Computed values

Crystal & Symmetry & Case & Functional & Average volume per atom [A^3/atom] & experiment \\
\hline
fergusonite lutetium niobate & - & +1% axial strain in the [010] direction & DFT (PBEsol) & 12 & - \\
OsSn$_{2}$ & I4/mcm & -1.5% axial strain in the [100] direction & DFT (r2SCAN) & 20 & - \\
Cd$_{2}$Zn$_{2}$Se$_{3}$Te & C2 & - & hybrid DFT (HSE06) & 27 & - \\
CaIn$_{2}$GeO$_{6}$ & R3 & R3 ordered phase, 80% dissimilar pairs & DFT (PBEsol) & 12 & - \\
Rb3MnO4 & I-42m & at 2 GPa & DFT (PBEsol) & 19 & - \\
wurtzite AlAs & P63mc & -2% uniaxial strain along [0001] & GFN1-xTB (tight binding) & 21 & unstrained AlAs (F-43m): volume = 22.67 Å³/atom (diffraction) \\
Ni7Li3 & C2/m & - & MACE-MPA-0 (machine-learned potential) & 11 & - \\
acetonitrile & P2$_{1}$/c & under an applied pressure of 6 GPa & vdW-DF2 & 8 & C2H3N (P21/c) at ambient pressure: volume = 9.72 Å³/atom (293 K, diffraction) \\
KLa2MnO5 & Immm & spins parallel & DFT (PBEsol) & 15 & - \\
Mg$_{2}$AuInS$_{4}$ & Pmm2 & - & PET-OMAD-S (machine-learned potential) & 23 & - \\
Ba$_{2}$CoF$_{6}$ & I4/mmm & - & SevenNet-0 (machine-learned potential) & 16 & - \\
IBr$_{3}$ & P$\bar{1}$ & under an applied pressure of 4 GPa & rev-vdW-DF2 & 29 & - \\
MgRu$_{4}$Ga$_{3}$ & R$\bar{3}$m & - & PET-OMat-S (machine-learned potential) & 14 & - \\
AuAg$_{4}$CuSn$_{4}$ & Pm & biaxially strained by -2% in the (001) plane & MACE-MPA-0 (machine-learned potential) & 22 & - \\
TiZnAl & P63/mmc & +2% uniaxial strain along [1-100] & hybrid DFT (HSE06) & 16 & - \\
TiRh4Zn2Ge & P4/mmm & P4/mmm order with 67% unlike pairs & DFT (r2SCAN) & 14 & - \\
RbCrVCl$_{6}$ & P$\bar{3}$1c & biaxially strained by +1.5% in the (0001) plane & MACE-MPA-0 (machine-learned potential) & 30 & - \\
Cu$_{5}$Ge & R32 & +1.5% axial strain in the [11$\bar{2}$0] direction & PET-OMat-S (machine-learned potential) & 12 & - \\
chlorogermane & Cmc2$_{1}$ & under an applied pressure of 2 GPa & rev-vdW-DF2 & 14 & - \\
Y$_{2}$Mn$_{2}$Ga$_{2}$B & C2/m & - & DFT (PBEsol) & 16 & - \\
Zr$_{6}$CuTe$_{2}$ & P$\bar{6}$2m & - & PET-MAD-S 1.6 (machine-learned potential) & 22 & - \\
La$_{3}$Pt$_{7}$Pd$_{2}$ & R$\bar{3}$m & - & DFT (PBEsol) & 19 & - \\
Ga3Al5As8 & P1 & - & GFN1-xTB (tight binding) & 23 & - \\
Nb$_{4}$O$_{5}$ & P4$_{2}$/nmc & biaxially strained by -0.8% in the (110) plane & PET-OMat-S (machine-learned potential) & 12 & unstrained Nb4O5 (P42/nmc): volume = 11.83 Å³/atom (diffraction) \\
C$_{2}$H$_{4}$O$_{2}$SSe & Pc & under an applied pressure of 3 GPa & rVV10 & 10 & C2H4O2SSe (Pc) at ambient pressure: volume = 11.87 Å³/atom (173 K, diffraction) \\
Lu3CuGeS7 & P63 & at 7.5 GPa & MACE-MPA-0+D3(BJ) (machine-learned potential) & 17 & - \\
CoNiAgCu & Pmm2 & - & DFT (PBEsol) & 12 & - \\
TiSnS$_{2}$Se$_{2}$ & Cm & - & HSE06+D3(BJ) & 22 & - \\
K$_{4}$Li$_{2}$AlGaP$_{4}$ & I222 & under an applied pressure of 2 GPa & DFT (r2SCAN) & 22 & - \\
Ti$_{3}$W$_{5}$ & Im$\bar{3}$m & - & DFT (PBEsol) & 15 & - \\
Y$_{6}$WS$_{12}$ & R$\bar{3}$ & - & DFT (PBEsol) & 22 & - \\
YZnSn$_{2}$ & P4/nmm & - & DFT (r2SCAN) & 23 & - \\